{"compound": "zircon-type PbThV2O8", "space_group": "I-4m2, no. 119", "method": "r²SCAN", "cell volume per atom [A^3/atom]": 15.0}
{"compound": "yttrium oxybromide", "space_group": "R-3m, no. 166", "method": "r2SCAN+rVV10", "cell volume per atom [A^3/atom]": 20.8}
{"compound": "HgPd2PtS4", "space_group": "P2_1/c, no. 14", "method": "r²SCAN", "cell volume per atom [A^3/atom]": 19.9}
{"compound": "PtCuBe2", "space_group": "I4/mmm, no. 139", "method": "PBEsol", "cell volume per atom [A^3/atom]": 10.5}
{"compound": "příbramite (copper antimony diselenide)", "space_group": "Pnma, no. 62", "method": "r2SCAN+rVV10", "cell volume per atom [A^3/atom]": 23.5}
{"compound": "CuAu-ordered CuInS2", "space_group": "P-4m2", "method": "r²SCAN", "cell volume per atom [A^3/atom]": 21.3, "experimental value": "CuInS2 (I-42d): volume = 21.20 Å³/atom (diffraction)"}
{"compound": "CuSiBO4", "space_group": "I-4, no. 82", "method": "r²SCAN", "cell volume per atom [A^3/atom]": 10.0}
{"compound": "Dy2HgSn2", "space_group": "P4/mbm, no. 127", "method": "r²SCAN", "cell volume per atom [A^3/atom]": 26.0}